Calculated properties

* tetragonal BeCN2 [I-4m2, No. 119], at 2.5 GPa: r2SCAN meta-GGA (remark: without LO-TO splitting) highest-frequency Γ mode without LO–TO splitting 2201 cm^-1
* tetragonal Ta2CrRu [P4/mmm, No. 123]: DFT (PBEsol) lowest zone-center optical phonon frequency (negative if imaginary) 99.53 cm^-1
* NiAs-type MgSe [P63/mmc, No. 194], +1.5% biaxial strain in the (0001) plane: PET-OMAD-S+D3(BJ) (machine-learned potential) mean κ_lat (T = 300 K) 5.347 W m-1 K-1, lattice thermal conductivity perpendicular to the c axis at room temperature 4.705 W m-1 K-1, lattice thermal conductivity parallel to c (300 K) 6.630 W m-1 K-1, mean κ_lat of the monoisotopic crystal at room temperature 5.508 W m-1 K-1
* orthorhombic Ca2RuRhN2 [Pmmm, No. 47]: optB88-vdW DOS near E_F (about ±0.4 eV) 0.496 states/eV per atom
* hexagonal La2O3, -0.75% uniaxial strain along [1-100]: r²SCAN+SOC strain energy per atom 0.264 meV/atom, applied uniaxial stress (σ > 0 for tension) -0.681 GPa
* Cd2MnI6 [P-31m]: optB86b-vdW (remark: doubtful: it includes the strain energy of another functional's geometry) E_form -0.83 eV per atom
* cubic ZrAgZn2 [Fm-3m, No. 225]: r²SCAN+SOC calculated energy gap 0.00 eV
* monoclinic Mo2W2Se7S [Cm, No. 8], -1.5% uniaxial strain along [001]: rVV10 (remark: without LO-TO splitting) highest-frequency Γ mode without LO–TO splitting 386 cm^-1
* Sr4HfPbO8 [P2/m]: DFT (PBEsol) compression modulus 111 GPa
* tetragonal MnCoGa [I4mm, No. 107]: r2SCAN meta-GGA (remark: without LO-TO splitting) highest-frequency Γ mode without LO–TO splitting 271 cm^-1
* ferruccite (NaBF4) [Cmcm], at 3 GPa: HSE06 hybrid DFT calculated minimum direct band gap 11.02 eV
* RbKNaP [P63mc]: DFT (PBEsol) mean atomic volume 31.4 Å^3/atom
* monoclinic IO2F [Cc, No. 9]: DFT-LDA (remark: doubtful: it relaxed to a cell whose proportions differ from the given one's by over 8%; without LO-TO splitting) highest-frequency Γ mode without LO–TO splitting 748 cm^-1
* tetragonal K2AlTlTe4 [I-42m, No. 121]: DFT-LDA mean atomic volume 31.3 Å^3/atom
* InSnAs [F-43m]: DFT-LDA lowest zone-center optical phonon frequency (negative if imaginary) 63.85 cm^-1
* orthorhombic Nb2Mo3Si [Cmmm, No. 65]: PET-OMat-S (machine-learned potential) Voigt–Reuss–Hill shear modulus 51.32 GPa, E_VRH 142.0 GPa, ω_max(Γ) of the simulation cell 287.1 cm^-1, Nb5Si–Mo5Si mixing energy (Cmmm endmembers as reference) -2.834 meV/atom, Voigt-Reuss-Hill Poisson ratio ν_VRH 0.384, longitudinal sound velocity v_l (polycrystalline) 5.614 km/s
* SrAg2Te2 [P-3m1]: PET-OMat-S (machine-learned potential) (remark: without LO-TO splitting) highest-frequency Γ mode without LO–TO splitting 124 cm^-1
* 9R-BaRuO3 [R-3m], -0.8% uniaxial strain along [0001]: DFT (PBEsol) (remark: without LO-TO splitting) highest-frequency Γ mode without LO–TO splitting 683 cm^-1; vs measured: unstrained BaRuO3 (9-layer polytype, R-3m): highest zone-centre phonon = 625 cm⁻¹ (single crystal, 300 K, Raman scattering)
* SrPdBi2O6 [R3]: SevenNet-l3i5 (machine-learned potential) lowest zone-center optical phonon frequency (negative if imaginary) 84.61 cm^-1
* rhombohedral SrCa3Rh6Mg2 [R3m, No. 160]: DFT (PBEsol) compression modulus 97 GPa
* hexagonal TiAl3 [P63/mmc, No. 194]: LAK calculated energy gap 0.00 eV; vs measured: TiAl3 (phase not stated): band gap = 0 eV (metallic, no gap)
* monoclinic Rb2LaBiTe4 [P2/m, No. 10]: vdW-DF2 (remark: doubtful: it includes the strain energy of another functional's geometry) E_form -1.13 eV per atom
* tetragonal Mg4SnSb [P4/mmm, No. 123]: MACE-MPA-0 (machine-learned potential) compression modulus 40 GPa
* tetragonal TlInCd2F4Cl2 [I4mm, No. 107]: r²SCAN-L mean atomic volume 21.3 Å^3/atom